{"compound": "RuCsP", "space_group": "P4/nmm", "method": "r²SCAN+rVV10", "computed band gap E_g [eV]": 0.00}
{"compound": "FeBeF4", "space_group": "I-4", "method": "r²SCAN+U", "theoretical density [g cm⁻³]": 2.31, "formation energy with respect to competing phases [meV atom⁻¹]": 138}
{"compound": "PtCaO3", "space_group": "Cmcm", "method": "r²SCAN+rVV10", "cell volume per atom [Å³ per atom]": 11.3, "experiment": "volume = 11.40 Å³/atom (diffraction)"}
{"compound": "Si2ON2", "space_group": "Cmc2_1", "method": "r2SCAN", "bulk modulus [GPa]": 136, "shear modulus G [GPa]": 102, "E [GPa]": 244, "experiment": "shear modulus = 100 GPa (ceramic, extrapolated to zero porosity, MgO additive, ultrasonic phase comparison), Young's modulus = 222 GPa (ceramic, hot pressed with 5 wt% MgO, 99% dense)"}
{"compound": "Ta5Na2S12", "space_group": "P31m", "method": "r2SCAN", "E_f [eV/atom]": -1.16}
{"compound": "VF4", "space_group": "Fdd2", "method": "r²SCAN+U+rVV10", "cell volume per atom [Å³ per atom]": 11.9, "experiment": "VF4 (P21/c): volume = 12.83 Å³/atom (diffraction)"}
{"compound": "PtRb2F6", "space_group": "P-3m1", "method": "HSE06", "computed lowest direct bandgap [eV]": 4.93}
{"compound": "WZnPb2O6", "space_group": "Fm-3m", "method": "r2SCAN", "computed band gap E_g [eV]": 3.02}
{"compound": "InTlSe2", "space_group": "I4/mcm", "method": "HSE06+D3", "computed lowest direct bandgap [eV]": 0.93, "computed fundamental gap including spin–orbit effects [eV]": 0.71, "theoretical density [g cm⁻³]": 7.46, "formation energy with respect to competing phases [meV atom⁻¹]": -48, "experiment": "smallest direct gap = 1.36 eV (TlSe type, single crystal, forbidden direct transition fit, optical absorption), band gap = 1.1 eV, density = 7.18 g/cm³ (tetragonal, single crystal, 293 K)"}
{"compound": "PbAlO2H2F3", "space_group": "P-1", "method": "r²SCAN+rVV10", "cell volume per atom [Å³ per atom]": 10.8, "experiment": "volume = 11.03 Å³/atom (diffraction)"}
{"compound": "LuMgNi4", "space_group": "F-43m", "method": "PBEsol", "E_f [eV/atom]": -0.41}
{"compound": "ordered MoSI0.5Cl0.5", "space_group": "Imm2", "method": "HSE06+D3", "computed band gap E_g [eV]": 1.89}
{"compound": "La5Sb3", "space_group": "P6_3/mcm", "method": "PBE", "total magnetic moment per atom [μ_B/atom]": 0.00}
{"compound": "CoMnO5P", "space_group": "C2/c", "method": "r²SCAN+rVV10", "total magnetic moment per atom [μ_B/atom]": 0.00}
{"compound": "PdMnH3", "space_group": "C2/c", "method": "r2SCAN", "maximum atomic magnetic moment μ_max [μB]": 3.49, "μ_0M [T]": 0.00, "magnitude of the spin polarization at the Fermi level [%]": 0.0, "energy of the lowest non-ferromagnetic order relative to the ferromagnetic state [meV per magnetic atom]": -103}
{"compound": "ordered Na0.5Li0.5BO2", "space_group": "P2_1", "method": "r2SCAN", "shear modulus G [GPa]": 28, "E [GPa]": 68}
{"compound": "Hf3Ni2IrH3", "space_group": "P-1", "method": "r2SCAN", "theoretical density [g cm⁻³]": 13.29, "formation energy with respect to competing phases [meV atom⁻¹]": 105, "cohesive energy per atom [eV/atom]": 5.25, "density of states at the Fermi level [per eV per atom]": 0.32}
{"compound": "GaTl2Pd3Lu3", "space_group": "Amm2", "method": "r2SCAN", "E_f [eV/atom]": -0.75}
{"compound": "EuCoGe3", "space_group": "I4mm", "method": "PBE", "maximum atomic magnetic moment μ_max [μB]": 6.65, "μ_0M [T]": 0.00, "magnitude of the spin polarization at the Fermi level [%]": 0.0, "energy of the lowest non-ferromagnetic order relative to the ferromagnetic state [meV per magnetic atom]": -11}
{"compound": "Y4Mg2Se3S5", "space_group": "Cm", "method": "r2SCAN", "cell volume per atom [Å³ per atom]": 25.9}
{"compound": "Cs2EuMg2Te4", "space_group": "Ibam", "method": "PBE", "computed band gap E_g [eV]": 0.50}
{"compound": "Ga2Ir3Mg3", "space_group": "P-4m2", "method": "r2SCAN", "total magnetic moment per atom [μ_B/atom]": 0.00}
{"compound": "CdRbSb", "space_group": "P-6m2", "method": "r²SCAN+rVV10", "theoretical density [g cm⁻³]": 4.80, "formation energy with respect to competing phases [meV atom⁻¹]": 27, "cohesive energy per atom [eV/atom]": 2.13}
{"compound": "Al2Si3O8F2", "space_group": "P1", "system": "start: r²SCAN", "method": "GW (G0W0@r²SCAN)", "computed band gap E_g [eV]": 9.58}